We ran PBEsol+SOC on AlGaIn2Sb4 in Pm, #6 (remark: doubtful: it includes the strain energy of another functional's geometry) and found that its formation energy is -0.07 eV/atom.
When ZnRuZrHf in I4/mmm, #139 is calculated with optB88-vdW, the volume is 17.7 Å³/atom.
Experimentally, unstrained PbSe0.5Te0.5 (alloy, Fm-3m) has a band gap of 0.3 eV (300 K, optical gap). When Pb2SeTe in R-3m, #166 (+3% biaxial strain in the (0001) plane) is calculated with DFT-PBEsol, the calculated smallest direct gap is 0.427 eV.
When Al4CdP4Te in R3m, #160 (+2% uniaxial strain along [11-20]) is calculated with DFT-PBEsol, the lowest optical phonon at the zone centre (negative if imaginary) is 27.79 cm⁻¹.
We ran hybrid DFT (HSE06) on ZnNa2SiS2Se2 in Fmm2, #42 and found that its formation energy is -0.93 eV/atom.
When ZnAg2GeTe4 in I-42m, #121 is calculated with DFT-PBEsol, the bulk modulus is 49 GPa.
When RbHI2 in I4/mcm, #140 is calculated with DFT (LDA) (remark: doubtful: it includes the strain energy of another functional's geometry), the formation energy is -1.05 eV/atom.
We ran DFT (r2SCAN) on LaIrSb2 in P4/nmm and found that its calculated band gap is 0.00 eV.
When V3Al in Pm-3n (-0.75% uniaxial strain along [110]) is calculated with DFT-PBEsol, the density of states within about 0.2 eV of the Fermi level is 1.565 states/eV per atom, the largest spin moment on one atom is 0.000 μB, the energy relative to the unstrained cell is -4.958 meV/atom and the uniaxial stress, positive in tension is 0.295 GPa.
When ZnAgSc2 in P4/mmm, #123 is calculated with DFT (r2SCAN), the resistivity at 300 K is 27.0 μΩ cm.
We ran DFT (LDA) on TiZrHfS6 in Cm, #8 and found that its hole mass (harmonic mean over directions) is 0.657 m_e.
When Zn4S3Te in P3m1, #156 is calculated with hybrid DFT (HSE06), the calculated band gap is 1.24 eV.
We ran SevenNet-0 (machine-learned potential) on AlCuF6 in R-3, #148 (remark: without LO-TO splitting) and found that its highest zone-center phonon is 573 cm-1.
In the lab, TiS2 (C2/m) shows a volume of 39.12 Å³/atom (diffraction). We ran r2SCAN+D3(BJ) on titanium disulphide (TiS2) in R3m, #160 and found that its volume is 19.2 Å³/atom.
When Ga7P4As3 in R3m is calculated with hybrid DFT (HSE06), the calculated smallest direct gap is 1.991 eV.
When In2ZnZr in P4/mmm, #123 is calculated with DFT-PBEsol, the elastic Debye temperature is 321.0 K.
When BaCdCO3F2 in P63/m is calculated with SevenNet-0 (machine-learned potential), the lowest optical phonon at the zone centre (negative if imaginary) is 46.88 cm⁻¹.
We ran PET-OMat-S (machine-learned potential) on Al10TiW in P312, #149 and found that its formation energy is -0.18 eV/atom.
We ran DFT (r2SCAN) on YCu2Si2 in I4/mmm and found that its elastic constant C33 is 217.9 GPa, its elastic constant C44 is 96.50 GPa, its Poisson's ratio (Hill average) is 0.238, its longitudinal speed of sound in a polycrystal is 6.308 km/s, its transverse speed of sound in a polycrystal is 3.701 km/s and its elastic Debye temperature is 488.9 K.
When LiScAlBiO6 in R3 (-1.5% uniaxial strain along [1-100]) is calculated with DFT (r2SCAN), the lattice constant c is 13.88 Å, the density is 5.854 g/cm³, the mean distance to the nearest neighbour is 1.963 Å, the shortest distance from Al to its first shell of neighbours is 1.900 Å, the longest distance from Al to its first shell of neighbours is 1.969 Å and the mean transverse strain is 0.421 %.
We ran optB86b-vdW on Mg2Zn3Se5 in I-4m2 and found that its hole mass (harmonic mean over directions) is 0.333 m_e.
We ran rev-vdW-DF2 on GaInSSe in P3m1, #156 (-0.75% biaxial strain in the (0001) plane) and found that its energy relative to the unstrained cell is 0.927 meV/atom and its mean in-plane stress, positive in tension is -0.659 GPa.
When ZnLuPO in R-3m, #166 is calculated with DFT (r2SCAN) (remark: without LO-TO splitting), the highest zone-center phonon is 491 cm-1.
We ran PET-OMat-S (machine-learned potential) on GaIn2PAs2 in P3m1, #156 and found that its volume is 26.7 Å³/atom.
We ran hybrid DFT (HSE06) on Au2KRbSeS in Amm2, #38 (-1% biaxial strain in the (001) plane) and found that its calculated band gap is 2.82 eV.
We ran PET-OMAD-S (machine-learned potential) on Mg4SrRb in F-43m, #216 and found that its shear modulus (Hill average) is 12.01 GPa, its Young's modulus (Hill average) is 29.82 GPa, its elastic constant C11 is 34.51 GPa, its elastic constant C12 is 11.58 GPa, its elastic constant C44 is 12.39 GPa and its Poisson's ratio (Hill average) is 0.241.
We ran rVV10 on PdNiReSe6 in P312, #149 and found that its density of states within about 0.2 eV of the Fermi level is 0.856 states/eV per atom.
We ran HISS on Li3PTe4 in I-42m, #121 and found that its volume is 29.4 Å³/atom.
We ran HISS on VRh3 in Pm-3m (-2.4% uniaxial strain along [001]) and found that its lowest optical phonon at the zone centre (negative if imaginary) is 137.7 cm⁻¹.
When Ga2InTe2 in R3m, #160 is calculated with PET-OMat-S (machine-learned potential), the volume is 27.9 Å³/atom.
When Y2SeH4 in R-3m is calculated with HSEsol, the lowest optical phonon at the zone centre (negative if imaginary) is 116.3 cm⁻¹.
When In2CS in P-4m2 is calculated with DFT (r2SCAN), the lowest optical phonon at the zone centre (negative if imaginary) is 100.1 cm⁻¹, the mean lattice thermal conductivity at 300 K is 30.00 W/(m K), the lattice thermal conductivity across the c axis at 300 K is 33.31 W/(m K), the lattice thermal conductivity along the c axis at 300 K is 23.39 W/(m K) and the mean lattice thermal conductivity at 300 K with a single isotope of each element is 30.22 W/(m K).